Calculated properties

Within PBEsol, CsCu₄Se₃ (space group No. 123) is found to have a cell volume per atom of 20.2 Å³ per atom.

ordered NbW₀.₅Mo₁.₅ (space group No. 35) (ε_biax = -1% in the (001) plane) was studied in PBE, where its cell volume per atom equals 16.4 Å³ per atom.

Within PBE, TaMo₂ (space group No. 69) (ε_biax = +0.75% in the (001) plane) is found to have a cell volume per atom of 16.7 Å³ per atom.

TiNbAl2 (space group Pmmm) was studied in PBEsol, where its cell volume per atom equals 16.0 Å³ per atom.

Within r²SCAN, ordered Zr₀.₂₅Ti₀.₇₅O₂ (space group No. 3) (under 15 GPa pressure) is found to have a cell volume per atom of 9.6 Å³ per atom.

In experiments on SiO2 (P3221), the volume is 12.55 Å³/atom (diffraction). Within PBE, SiO₂ (space group No. 33) is found to have a cell volume per atom of 15.6 Å³ per atom.

Within LDA, double perovskite Cs2AgInBr6 (space group Fm-3m) is found to have a cell volume per atom of 30.8 Å³ per atom.

Within LDA, Ti₅C₂N₃ (space group No. 166) is found to have a cell volume per atom of 9.3 Å³ per atom.

ZrWN (space group No. 8) was studied in r²SCAN, where its cell volume per atom equals 13.8 Å³ per atom.

Within PBEsol, ordered CdS₀.₅Se₀.₅ (space group No. 115) is found to have a cell volume per atom of 26.5 Å³ per atom.

Within PBE, ordered PtPdGe₀.₅Si₁.₅ (space group No. 6) (ε_biax = +1% in the (001) plane) is found to have a cell volume per atom of 15.8 Å³ per atom.

Within r²SCAN, Zr2CN (space group P3m1) is found to have a cell volume per atom of 12.6 Å³ per atom.

Within PET-OMAD-S (machine-learned potential), ZrSe₂ (space group No. 29) is found to have a cell volume per atom of 22.4 Å³ per atom.

Within PBE, ordered Rb₀.₅K₀.₅CaF₃ (space group No. 225) is found to have a cell volume per atom of 18.2 Å³ per atom.

TiTaW2N4 (space group P2/m) (at 2.5 GPa) was studied in PBE, where its cell volume per atom equals 10.2 Å³ per atom.

Lu2AlGaO6 (space group Cm) was studied in PBEsol, where its cell volume per atom equals 12.0 Å³ per atom.

Within Stillinger-Weber (force field), ordered CdS₀.₂₅Se₀.₇₅ (space group No. 8) is found to have a cell volume per atom of 26.9 Å³ per atom.

In experiments on Li6NBr3 (Fm-3m), the volume is 17.59 Å³/atom (diffraction). Within SevenNet-0 (machine-learned potential), Li₆NBr₃ (space group No. 225) is found to have a cell volume per atom of 18.7 Å³ per atom.

Within optB88-vdW, ordered Cd₀.₅Hg₀.₅Se (space group No. 156) ([11̄00] axis strained uniaxially by +1.2%) is found to have a cell volume per atom of 30.7 Å³ per atom.

Within PBE+U, Sr₃VO₄F (space group No. 140) is found to have a cell volume per atom of 15.3 Å³ per atom.

GeSb₂SeTe₃ (space group No. 160) ([112̄0] axis strained uniaxially by -2.25%) was studied in optB88-vdW, where its cell volume per atom equals 31.3 Å³ per atom.

Within PBE, CaS₃ (space group No. 25) (under 2 GPa pressure) (remark: doubtful: the k-mesh, or the interpolation on it, may be too coarse) is found to have a cell volume per atom of 21.3 Å³ per atom.

ZrI₄ (space group No. 215) was studied in r2SCAN+D3(BJ) (remark: doubtful), where its cell volume per atom equals 47.7 Å³ per atom.

NbSiBi (space group No. 129) was studied in r²SCAN, where its cell volume per atom equals 19.6 Å³ per atom.

Within PET-OMAD-S (machine-learned potential), ordered GeSe₀.₃₇₅Te₀.₆₂₅ (space group No. 8) (ε_biax = +1.5% in the (001) plane) is found to have a cell volume per atom of 25.0 Å³ per atom.

Experiment gives Na2SiO3 (Cmc21) a volume of 12.58 Å³/atom (diffraction). Na2SiO3 (space group Cmc21) was studied in PET-OMat-S (machine-learned potential), where its cell volume per atom equals 13.3 Å³ per atom.

Ti₄CrC₅ (space group No. 12) was studied in PBE, where its cell volume per atom equals 9.8 Å³ per atom.

Within r²SCAN, Ti₂CGe MAX phase ([0001] axis strained uniaxially by +1%) is found to have a cell volume per atom of 13.4 Å³ per atom.

ordered Mg₀.₅Zn₀.₅O (space group No. 8) (P3m1-type ordering) was studied in PBE, where its cell volume per atom equals 12.3 Å³ per atom.

Within PBEsol, ScHfCu₂ (space group No. 123) is found to have a cell volume per atom of 16.5 Å³ per atom.

Within MACE-MPA-0 (machine-learned potential), CeRu4P12 (space group Im-3) (at 2 GPa) is found to have a cell volume per atom of 15.3 Å³ per atom.

CdZn₂Te₃ (space group No. 8) (ordered, space group Cm, 50% unlike pairs) was studied in PBE, where its cell volume per atom equals 31.7 Å³ per atom.